Task: estimate the SCAN+rVV10 result for ordered Al<sub>1.5</sub>Ga<sub>0.5</sub>CO (Fmm2) (ε_[010] = -1.6%, uniaxial).
Answer: average volume per atom 11 Å^3/atom

Q: What does LDA give for LaHgSbO (P4/nmm)?
A: The average volume per atom is 22 Å^3/atom.

Task: estimate the PBEsol result for Co2ZnSi (Cmmm) (remark: doubtful: it relaxed to a cell whose proportions differ from the given one's by over 8%).
Answer: average volume per atom 11 Å^3/atom

Q: What does spline MEAM (force field) give for Si (C2/m) (+4.5% (001) biaxial strain)?
A: The average volume per atom is 21 Å^3/atom.
In the lab, unstrained Si (Fd-3m) shows a volume of 20.02 Å³/atom (298 K, diffraction).

Q: What does rVV10 give for PbBrCl (P2<sub>1</sub>/m)?
A: The average volume per atom is 32 Å^3/atom.

Task: estimate the PBEsol result for ordered AgIn<sub>0.5</sub>Ga<sub>0.5</sub>O<sub>2</sub> (Pnnm).
Answer: average volume per atom 13 Å^3/atom

Task: estimate the r2SCAN result for AgCu2Sn2 (P-6m2).
Answer: average volume per atom 19 Å^3/atom

Q: What does WC give for zinc-blende CdS (F-43m) (+2% (111) biaxial strain)?
A: The average volume per atom is 25 Å^3/atom.
In the lab, unstrained CdS (F-43m) shows a volume of 24.81 Å³/atom (diffraction).